DFT results

Within mBEEF, Sn2BO3Br (P321, trigonal) is found to have a volume of 20.0 Å³ per atom.
PtTiNb2S8 (P3m1) (+2.4% biaxial strain in the (0001) plane) was studied in rVV10 (remark: without LO-TO splitting), where its highest zone-center phonon equals 356 cm⁻¹.
Ta8Pd (I4/mmm, tetragonal) (pressurized to 3 GPa) was studied in SevenNet-l3i5 (machine-learned potential), where its lowest optical phonon at the zone centre (negative if imaginary) equals 60.73 cm⁻¹.
CuAu-type InMg was studied in HSE06 (remark: doubtful), where its mean Fermi velocity equals 14.57 10⁵ m/s.
In the lab, Y2Si2O7 (C2/m) shows a = 6.875, b = 8.97, c = 4.721 Å (powder diffraction, on the paper's own axes) and a density of 4.02 g/cm³ (β, theoretical (X-ray) density). β-Y2Si2O7 (C2/m, monoclinic) was studied in r2SCAN, where its lattice constant a equals 6.882 Å, its lattice constant b equals 8.993 Å, its lattice constant c equals 4.736 Å, its density equals 4.004 g/cm³, its mean distance to the nearest neighbour equals 1.741 Å and its β of the conventional cell equals 101.8 °.
LaBi4AgS8 (R3m, rhombohedral) was studied in PBEsol (remark: without LO-TO splitting), where its highest zone-center phonon equals 308 cm⁻¹.
Within LDA, AlVO4 (F-43m) (remark: doubtful) is found to have a hole mass (harmonic mean over directions) of 1.764 m_e.
Cu4SnGeS6 (Cm) was studied in HSE06, where its volume equals 19.5 Å³ per atom.
Within r2SCAN, wurtzite CdO (ε_biax = +1.5% in the (10-10) plane) is found to have an energy relative to the unstrained cell of 1.521 meV/atom and a mean in-plane stress, positive in tension of 1.045 GPa.
Within LDA, Ba2Hf3S8 (C2/m) is found to have a calculated band gap of 1.45 eV.
Within MACE-MPA-0 (machine-learned potential), Rh2Cd3In (Fmmm, orthorhombic) is found to have a bulk modulus of 74 GPa.
Within rVV10, Au2SiTe3 (Cmc21, orthorhombic) is found to have a volume of 30.8 Å³ per atom.
Within WC, TiNb2Cr (P4/mmm) (on the lattice of TiV2Cr) is found to have a density of states within about 0.2 eV of the Fermi level of 1.203 states/eV per atom and a mean Fermi velocity of 4.273 10⁵ m/s.
NbTa3CN3 (P3m1, trigonal) was studied in PET-OMat-S (machine-learned potential), where its elastic constant C44 equals 171.7 GPa, its Poisson's ratio (Hill average) equals 0.243, its longitudinal speed of sound in a polycrystal equals 6.748 km/s, its transverse speed of sound in a polycrystal equals 3.931 km/s and its elastic Debye temperature equals 581.5 K.
Within PBEsol, BaSrCa2Ge2 (Pmn21) (on the lattice of BaSrCa2Sn2) (remark: without LO-TO splitting) is found to have a highest zone-center phonon of 161 cm⁻¹.
La2YO3 (P-3m1, trigonal) (ε_biax = +2.4% in the (0001) plane) was studied in PBEsol, where its lowest optical phonon at the zone centre (negative if imaginary) equals 107.0 cm⁻¹.